Computed values

| Formula | Space group | Functional | Remark | Result | experimental value |
|---|---|---|---|---|---|
| Heusler GaTiNi2 | Fm-3m | r2SCAN+D4 | - | formation energy -0.6 eV per atom | formation enthalpy = -170 kJ/mol, or -0.441 eV per atom (give or take 0.023, by high-temperature direct reaction calorimetry) |
| cubic BaF2 | Fm-3m | PET-MAD, harmonic, on a structure that the potential relaxed and DFT didn't | without LO-TO splitting | highest zone-center phonon frequency 240 cm⁻¹ | highest zone-centre phonon = 240.9 cm⁻¹ (fluorite, single crystal, 300 K, Raman spectroscopy) |
| L10 PtFe | P4/mmm | vdW-DF-cx | - | formation energy -0.2 eV per atom | formation enthalpy = -45.9 kJ/mol (give or take 0.02) |
| AlNb2C MAX phase | - | optB86b-vdW | - | bulk modulus 181 GPa | bulk modulus = 165 GPa (polycrystal, ultrasonic speeds of sound) |
| ceria (CeO2) | Fm-3m | HSEsol | - | volume 13 Å³ per atom | volume = 13.20 Å³/atom (diffraction) |
| anatase TiO2 | I41/amd | PBE | the highest polar mode's | TO phonon at Γ 395 cm⁻¹ | - |
| MnPSe3 | R-3 | r2SCAN+rVV10 | - | formation energy -0.5 eV per atom | - |
| spodumene (AlLiSi2O6) | - | rVV10 | - | volume 10 Å³ per atom | volume = 9.73 Å³/atom (297 K, diffraction) |